DFT results

1. Sr₂MgIn₃Al₄ in P4̄m2, Ga substitutional on Al (GaAl) (site 1 of 3), site fraction 1/16: PBEsol substitution energy -0.19 eV
2. ordered CuBS₁.₅Se₀.₅ in C2, P substitutional on S (PS) (site 2 of 2), site fraction 1/12: LDA (remark: doubtful: the moment doesn't fit the electron count, so bands are partly filled on this k-mesh) net spin moment of the cell 0.886 μB, largest spin moment on one atom 0.286 μB
3. SrMg₂Ag₉ in R3̄m: r2SCAN+SOC density of states within about 0.4 eV of the Fermi level 0.317 states/eV per atom
4. ordered Al₀.₅Ga₁.₅S₂Se in Cm: PBEsol longitudinal speed of sound in a polycrystal 3.890 km/s, transverse speed of sound in a polycrystal 2.308 km/s, elastic Debye temperature 262.1 K
5. YIrAl₄Si₂ in P4/mmm: r2SCAN density of states within about 0.4 eV of the Fermi level 0.276 states/eV per atom
6. BaHg2 in Imma, neutral Hg vacancy, 24-atom cell, Ba-rich: HSE06 (remark: doubtful: it includes the strain energy of another functional's geometry) defect formation energy 0.21 eV
7. TiTaSn in I4/mmm, (001) surface plane, t_film = 7.3 Å: PBEsol work function 4.16 eV
8. Zr₃IrNi₂Zn₃ in P6̄2m: PBEsol calculated band gap 0.00 eV
9. alpha-ZrI₂, sheet, 1 layer thick: HSE12 calculated band gap 0.96 eV; vs expt.: bulk ZrI2 (α (β-MoTe2 type), P21/m): band gap 0.1 eV (approximate, electrical)
10. 4H-Ge in P63/mmc: r2SCAN calculated smallest direct gap 0.262 eV
11. Rb2LiLuCl6 in Fm-3m: optB88-vdW calculated widest gap near the Fermi level 5.109 eV, calculated gap between filled and empty levels 5.109 eV
12. HfWTi₂O₈ in Cmmm, (100) surface plane, t_film = 9.9 Å: r2SCAN+D3(BJ)-ATM surface energy 1.32 J/m2
13. TaS2 in R-3m, Zn substituting for Ta, 12.5% Zn: r2SCAN+D3(BJ) (remark: doubtful) density of states within about 0.4 eV of the Fermi level 0.353 states/eV per atom
14. Fe₄Ni₃Pt in I4/mmm: PBEsol density 10.71 g/cm³, mean distance to the nearest neighbour 2.525 Å, lattice constant a 5.049 Å, lattice constant c 7.229 Å, mean distance from Pt to its 12 nearest neighbours 2.535 Å, mean distance from Ni to its 12 nearest neighbours 2.535 Å
15. SrBe₂N₂ in I4/mcm, (100) surface plane, t_film = 8.4 Å: r2SCAN ionization energy 4.62 eV
16. CaNi₄B in P6/mmm: r2SCAN lattice constant a 4.994 Å, lattice constant c 6.777 Å; vs expt.: a = 5.066, c = 6.844 Å (diffraction)
17. CeTi₂O₆ in P3̄1m: MACE-MPA-0 (machine-learned potential) volume 12.4 Å³/atom; vs expt.: CeTi2O6 (C2/c): volume 12.28 Å³/atom (diffraction)
18. ordered WAl₀.₅In₀.₅O₄ in P3̄m1: PET-OMat-S (machine-learned potential) (remark: doubtful: the cell and its end members may not have kept one structure) energy of mixing from WInO4 and WAlO4 in the P-3m1 structure 199.4 meV/atom
19. TiTaMo₂ in Cmcm, (001) surface plane, t_film = 6.7 Å: HSE12 density of states within about 0.2 eV of the Fermi level 0.604 states/eV per atom
20. Cd₅ZnS₆ in R3, Cl substitutional on S (ClS) (site 4 of 4), site fraction 1/12: MS0 (remark: doubtful: it includes the strain energy of another functional's geometry) substitution energy 0.99 eV
21. In₃SeF₇, Cl substitutional on F (ClF) (site 1 of 3) in a sheet, site fraction 1/21: HISS (remark: doubtful) ionization energy 8.77 eV
22. Ca₄AgCuN₂ in Amm2, (110) surface plane, t_film = 4.3 Å: PBEsol surface energy 1.28 J/m2
23. Sr₂Ir₂CuSi₃ in Amm2, neutral Cu antisite on the Si site (CuSi) (next to 4 Ir and 1 Si), supercell of 32 atoms: r2SCAN density of states within about 0.4 eV of the Fermi level 0.388 states/eV per atom
24. CaPtGe in P31m, Sn substitutional on Ge (SnGe), site fraction 1/9: HSE12s density of states within about 0.4 eV of the Fermi level 0.348 states/eV per atom